Compound	Symmetry	System	Theory	Remark	Result	measured
tetragonal Au3Hf5	P4/mmm, tetragonal	-	r²SCAN+rVV10	-	D(E) averaged from about 0.2 eV below to about 0.2 eV above E_F 0.632 states/eV per atom	-
rhombohedral Ti2Zr2CN3	R3m, rhombohedral	+2.4% uniaxial strain along [0001], other dimensions held	v2-sregTM	-	D(E) averaged from about 0.2 eV below to about 0.2 eV above E_F 0.358 states/eV per atom	-
trigonal RhBaSO6	P312, trigonal	-	N12	-	D(E) averaged from about 0.2 eV below to about 0.2 eV above E_F 0.523 states/eV per atom; DOS spin polarization near E_F -57.92 %; maximum spin magnetic moment on a single atom 0.475 μB	-
Fe4CoPd2Ni	I4/mmm	+2.4% biaxial strain in the (001) plane	DFT (r2SCAN)	-	D(E) averaged from about 0.2 eV below to about 0.2 eV above E_F 0.824 states/eV per atom; DOS spin polarization near E_F -71.55 %; maximum spin magnetic moment on a single atom 3.200 μB; μ_orb of the most magnetic element 0.062 μB; total energy per atom referenced to zero strain 5.536 meV per atom; mean biaxial stress (tension positive) 3.067 GPa	-
tetragonal PdFe2Ti3	P4/mmm, tetragonal	-	rSCAN	-	D(E) averaged from about 0.2 eV below to about 0.2 eV above E_F 0.558 states/eV per atom	-
tetragonal FeSc2Mg	P4/mmm, tetragonal	+1% biaxial strain in the (001) plane	revTPSS	-	D(E) averaged from about 0.2 eV below to about 0.2 eV above E_F 0.416 states/eV per atom; total energy per atom referenced to zero strain 1.398 meV per atom; mean biaxial stress (tension positive) 1.505 GPa	-
rhombohedral GaMn4Ge3	R3, rhombohedral	+3.6% biaxial strain in the (10-10) plane, other dimensions held	DFT (PBEsol)	-	D(E) averaged from about 0.2 eV below to about 0.2 eV above E_F 0.758 states/eV per atom; maximum spin magnetic moment on a single atom 2.153 μB; total energy per atom referenced to zero strain 28.26 meV per atom; mean biaxial stress (tension positive) 9.320 GPa	-
trigonal ZrSeTe	P3m1, trigonal	-1.2% biaxial strain in the (0001) plane	hybrid DFT (HSE06)	-	D(E) averaged from about 0.2 eV below to about 0.2 eV above E_F 0.142 states/eV per atom	-
LiAgGeN2	P-4m2	-	DFT (LDA)	-	D(E) averaged from about 0.2 eV below to about 0.2 eV above E_F 0.152 states/eV per atom; arithmetic mean of the Voigt and Reuss shear moduli 56.33 GPa; VRH-averaged elastic modulus E 146.2 GPa; elastic tensor component C11 215.1 GPa; elastic tensor component C12 87.45 GPa; elastic tensor component C13 77.99 GPa	-
cubic Ti7Te	Fm-3m, cubic	at 6 GPa	BEEF-vdW	-	D(E) averaged from about 0.2 eV below to about 0.2 eV above E_F 1.324 states/eV per atom	-
trigonal Pt2RuTiSi5	P3m1, trigonal	-	DFT (r2SCAN)	-	D(E) averaged from about 0.2 eV below to about 0.2 eV above E_F 0.330 states/eV per atom	-
orthorhombic GaAlCoY	Cmc21, orthorhombic	-	AM05	-	D(E) averaged from about 0.2 eV below to about 0.2 eV above E_F 0.778 states/eV per atom	-
rhombohedral Ti3S5Se	R3, rhombohedral	-	GFN1-xTB (tight binding)	doubtful: it relaxed to a cell whose proportions differ from the given one's by over 8%	D(E) averaged from about 0.2 eV below to about 0.2 eV above E_F 1.864 states/eV per atom; elastic tensor component C11 109.3 GPa; elastic tensor component C12 24.09 GPa; elastic tensor component C13 23.53 GPa; elastic tensor component C33 76.87 GPa; elastic tensor component C44 -2.30 GPa	-
rhombohedral Al4CuCo2Pt	R-3m, rhombohedral	-	BLYP	-	D(E) averaged from about 0.2 eV below to about 0.2 eV above E_F 0.336 states/eV per atom	-
tetragonal La5SbBi4	I4/m, tetragonal	-	DFT (PBEsol)	-	D(E) averaged from about 0.2 eV below to about 0.2 eV above E_F 0.148 states/eV per atom	-
orthorhombic Hf3SiO	Cmcm, orthorhombic	+6.75% shear strain between [100] and [010]	BEEF-vdW	-	D(E) averaged from about 0.2 eV below to about 0.2 eV above E_F 0.299 states/eV per atom	-
Cs2VI5Br	I4mm	-	DFT (LDA)	-	D(E) averaged from about 0.2 eV below to about 0.2 eV above E_F 0.870 states/eV per atom; DOS spin polarization near E_F 91.44 %; maximum spin magnetic moment on a single atom 1.227 μB	-
orthorhombic GaW2Ta	Ama2, orthorhombic	on the lattice of TaW2Sn	N12	-	D(E) averaged from about 0.2 eV below to about 0.2 eV above E_F 0.452 states/eV per atom	-
trigonal In4NAs3	P3m1, trigonal	+2% uniaxial strain along [0001]	v2-sregTM	-	D(E) averaged from about 0.2 eV below to about 0.2 eV above E_F 0.100 states/eV per atom	-
tetragonal MnLaGe	P4/nmm, tetragonal	+1% uniaxial strain along [001]	BEEF-vdW	-	D(E) averaged from about 0.2 eV below to about 0.2 eV above E_F 0.850 states/eV per atom; DOS spin polarization near E_F -67.78 %; maximum spin magnetic moment on a single atom 2.215 μB; total energy per atom referenced to zero strain 0.116 meV per atom; stress along the uniaxial loading direction (positive for tension) 0.302 GPa	unstrained MnLaGe (P4/nmm): ordered moment 3.58 μB (for Mn, 2 K, neutron powder diffraction)
Ni2FeGaN	P4/mmm	-	DFT (PBEsol)	-	D(E) averaged from about 0.2 eV below to about 0.2 eV above E_F 0.350 states/eV per atom; DOS spin polarization near E_F 1.73 %; arithmetic mean of the Voigt and Reuss shear moduli 90.18 GPa; VRH-averaged elastic modulus E 237.7 GPa; elastic tensor component C11 381.6 GPa; elastic tensor component C12 135.8 GPa	-
tetragonal PtCo5MoTa	P4/mmm, tetragonal	on the lattice of TaMoCo5Ni	r²SCAN+rVV10	-	D(E) averaged from about 0.2 eV below to about 0.2 eV above E_F 0.327 states/eV per atom; DOS spin polarization near E_F -45.76 %; maximum spin magnetic moment on a single atom 0.532 μB	-
orthorhombic GaIr4Mn3	Pmmm, orthorhombic	-2.4% biaxial strain in the (001) plane, other dimensions held	DFT (PBEsol)	doubtful	D(E) averaged from about 0.2 eV below to about 0.2 eV above E_F 0.576 states/eV per atom; DOS spin polarization near E_F 0.77 %; maximum spin magnetic moment on a single atom 2.724 μB; total energy per atom referenced to zero strain 30.32 meV per atom; mean biaxial stress (tension positive) -16.35 GPa	-
tetragonal Au4AgBa2Sb3	P-4m2, tetragonal	+1.5% uniaxial strain along [110]	DFT (PBEsol)	-	D(E) averaged from about 0.2 eV below to about 0.2 eV above E_F 0.274 states/eV per atom; total energy per atom referenced to zero strain 0.467 meV per atom; stress along the uniaxial loading direction (positive for tension) 0.499 GPa	-
hexagonal Ga3Ir2RuSc3	P-62m, hexagonal	on the lattice of Sc3RuCo2Ga3	MS-B86bl	doubtful	D(E) averaged from about 0.2 eV below to about 0.2 eV above E_F 0.735 states/eV per atom	-
tetragonal Nb5V3	P4/mmm, tetragonal	on the lattice of V3Mo5	MS2	-	D(E) averaged from about 0.2 eV below to about 0.2 eV above E_F 1.482 states/eV per atom	-
tetragonal Co2YSi2	I4/mmm, tetragonal	-	OFR2	-	D(E) averaged from about 0.2 eV below to about 0.2 eV above E_F 0.523 states/eV per atom	-
hexagonal Pb2Cr	P6222, hexagonal	-	TASK	-	D(E) averaged from about 0.2 eV below to about 0.2 eV above E_F 0.437 states/eV per atom; DOS spin polarization near E_F 14.20 %; maximum spin magnetic moment on a single atom 4.374 μB	-
Sc4RuAg3	P4/mmm	-	r²SCAN-L	-	D(E) averaged from about 0.2 eV below to about 0.2 eV above E_F 0.766 states/eV per atom	-
monoclinic PdTi2ZrSi4	Pm, monoclinic	+1.6% biaxial strain in the (010) plane	DFT (r2SCAN)	-	D(E) averaged from about 0.2 eV below to about 0.2 eV above E_F 0.424 states/eV per atom; total energy per atom referenced to zero strain 4.838 meV per atom; mean biaxial stress (tension positive) 3.172 GPa	-
WMo2	P-1	-	WC	-	D(E) averaged from about 0.2 eV below to about 0.2 eV above E_F 0.577 states/eV per atom	-
SnZrS2Se2	-	nanosheet, -0.5% biaxial strain in its plane	WC	-	D(E) averaged from about 0.2 eV below to about 0.2 eV above E_F 0.143 states/eV per atom	-